| Crystal | Space group | System | Theory | Remark | Result | experiment |
|---|---|---|---|---|---|---|
| orthorhombic GeSi2O6 | C222, No. 21 | - | PBE+U | - | average volume per atom 15 Å^3/atom | - |
| ReO3-type tungstic oxide | - | uniaxial strain ε = -1.6% along [001] | WC | without LO-TO splitting | maximum zone-center phonon frequency (no LO-TO splitting) 670 cm-1 | - |
| trigonal TaCrN2 | P3m1, No. 156 | at the lattice parameters of TaNbN2 | GGA-PBE | - | nearest-neighbor distance averaged over all atoms 2.036 Å; ⟨d⟩ from the Cr site to its 4 NNs 2.000 Å | - |
| orthorhombic HfWSbP | Imm2, No. 44 | - | GGA-PBE | - | largest Sb–ligand distance in the first coordination shell 2.893 Å | - |
| AlScTa2O8 | P2 | at 4 GPa | PET-OMat-S (machine-learned potential) | - | average volume per atom 11 Å^3/atom | - |
| tetragonal In2PAs | P-4m2, No. 115 | under an applied pressure of 4 GPa | GGA-PBE | - | average volume per atom 26 Å^3/atom | - |
| rhombohedral BiSbSeTe2 | R3m, No. 160 | - | PBE+D3(BJ) | - | lattice constant a 4.243 Å; unit-cell parameter c 29.39 Å; mass per unit volume 7.229 g/cm3; nearest-neighbor distance averaged over all atoms 3.017 Å; distance from bismuth to the closest atom in its first coordination shell 3.044 Å; largest Bi–ligand distance in the first coordination shell 3.067 Å | - |
| rhombohedral MgCdS2 | R-3m, No. 166 | biaxial ε∥ = -1.5%, (0001) plane | GGA-PBEsol | - | electron band mass 0.28 m_0 | - |
| CdBeSSe | Pmm2 | - | HSE06+D3(BJ)-ATM+SOC | - | calculated Eg (direct) 2.496 eV | - |
| orthorhombic PdSn4 | Ccce, No. 68 | - | GGA-PBEsol | - | lattice constant a 6.430 Å; lattice constant b 11.43 Å; unit-cell parameter c 6.410 Å; mass per unit volume 8.193 g/cm3; nearest-neighbor distance averaged over all atoms 2.779 Å | a = 6.442, b = 11.445, c = 6.389 Å (diffraction, on the paper's own axes) |
| WMoTe4 | Cm | at 3 GPa | PBE+D3(BJ) | without LO-TO splitting | maximum zone-center phonon frequency (no LO-TO splitting) 283 cm-1 | - |
| trigonal Ti3CN2 | P-3m1, No. 164 | biaxial ε∥ = +0.5%, (11-20) plane | GFN1-xTB (tight binding) | - | average volume per atom 9 Å^3/atom | - |
| monoclinic CoPt2Ni3 | Cm, No. 8 | biaxial ε∥ = +2.4%, (100) plane | MACE-MPA-0 (machine-learned potential) | - | total energy per atom referenced to zero strain 10.29 meV/atom; average of the two in-plane principal stresses (tension taken as positive) 5.035 GPa | - |
| SnSSe | - | sheet, +1.5% uniaxial strain in its plane, at right angles to a shortest lattice vector | vdW-DF2 | - | calculated band gap Eg 0.7 eV | - |
| hexagonal Nb4P2O | P-6m2, No. 187 | under an applied pressure of 4 GPa | rSCAN | - | mean density of states in a window of roughly ±0.2 eV centred on EF 0.438 states/eV per atom | - |
| ScPb2TaO6 | Pmm2 | Pmm2 order with 67% unlike pairs | GGA-PBE | - | electron band mass 0.31 m_0 | - |
| ZrTi2MoSi8 | C222 | -1.2% uniaxial strain along [001] | GGA-PBE | - | mean density of states in a window of roughly ±0.4 eV centred on EF 0.352 states/eV per atom; total energy per atom referenced to zero strain 2.274 meV/atom; uniaxial stress (+ tensile, − compressive) -3.860 GPa | - |
| rutile tungsten(IV) oxide | P4_2/mnm, No. 136 | - | PET-OMAD-S (machine-learned potential) | - | wavenumber of the lowest-lying optical phonon at the Brillouin zone centre (negative if imaginary) 143.1 cm-1 | - |
| Ag5CuSn2 | Pmm2 | - | PW91 | - | mean density of states in a window of roughly ±0.2 eV centred on EF 0.271 states/eV per atom | - |
| h-gallium monotelluride | - | - | LDA | - | wavenumber of the lowest-lying optical phonon at the Brillouin zone centre (negative if imaginary) 19.97 cm-1 | - |
| Ge3Si7 | R3m | - | PET-OMAD-S (machine-learned potential) | - | average volume per atom 21 Å^3/atom | - |
| SrMnSi | P4/nmm | - | GGA-PBEsol | - | mean density of states in a window of roughly ±0.2 eV centred on EF 0.713 states/eV per atom; spin polarization P close to the Fermi level -18.32 %; maximum atom-resolved spin moment 2.088 μ_B | - |
| orthorhombic TmFePd3C | Pnma, No. 62 | - | GGA-PBE | - | lattice constant a 5.796 Å; lattice constant b 5.311 Å; unit-cell parameter c 11.72 Å | - |
| monoclinic copper diarsenate (Cu2As2O7) | C2, No. 5 | +2% (100) biaxial strain, out-of-plane dimension fixed | GGA-PBE | not the ground state | mean density of states in a window of roughly ±0.4 eV centred on EF 0.180 states/eV per atom; spin polarization P close to the Fermi level -4.44 %; maximum atom-resolved spin moment 0.575 μ_B; average of the two in-plane principal stresses (tension taken as positive) 3.672 GPa | - |